DFT results

| Formula | Symmetry | System | measured | Method | Remark | Result |
|---|---|---|---|---|---|---|
| Mg4ZnSn3 (110) | P4/mmm, #123 | slab thickness = 6.8 Å | - | r2SCAN+D3(BJ)-ATM | - | computed band gap 0.0 eV |
| LaYBi (100) | I4/mmm, #139 | slab thickness = 8.9 Å | - | r2SCAN+SOC | doubtful: it includes the strain energy of another functional's geometry | surface energy 0.9 J/m² |
| Ag3Cu | - | film with its surfaces parallel to the (110) planes, approximately 8 Å thick, {100} in cubic notation, with cadmium replacing the outermost silver | - | GGA-PBEsol | doubtful | density of states within about 0.2 eV of the Fermi level 0.284 states/eV per atom |
| Zr3Sc5Pb8 | Cm, #8 | - | - | SCAN | doubtful: it includes the strain energy of another functional's geometry | energy of mixing from ScPb and ZrPb in the Pnma structure -3.158 meV/atom |
| Ca5Ag | P4/mmm, #123 | - | - | GGA-PBEsol | - | elastic constant C33 27.41 GPa; elastic constant C44 13.62 GPa; Poisson's ratio (Hill average) 0.293; longitudinal speed of sound in a polycrystal 3.833 km/s; transverse speed of sound in a polycrystal 2.073 km/s; elastic Debye temperature 211.1 K |
| Ta5W4Pt (110) | P4/mmm, #123 | slab thickness = 9.1 Å | - | r²SCAN | - | density of states within about 0.2 eV of the Fermi level 0.669 states/eV per atom |
| WAlO4 | C2/m, #12 | magnesium at the tungsten position (Mg_{W}), Mg doping level: 25% | - | GGA-PBEsol | doubtful | net spin moment of the cell 0.491 μB; largest spin moment on one atom 0.104 μB |
| GaAl3N4 | R3m | As substituting for N (site 6 of 8), 4.17% As | GaAl3N4 (alloy, P63mc): band gap 5.2 eV (film, doped, 295 K, photoluminescence) | r²SCAN | - | computed widest gap near the Fermi level 2.567 eV; computed gap between filled and empty levels 2.567 eV |